Calculated properties

Compound & Space group & expt. & Functional & Mean atomic volume [Å³ per atom] \\
\hline
orthorhombic Li4MgAl & Immm & - & r²SCAN & 18.0 \\
hexagonal KCuSe & P6_3/mmc & volume = 24.06 Å³/atom (diffraction) & r²SCAN & 24.1 \\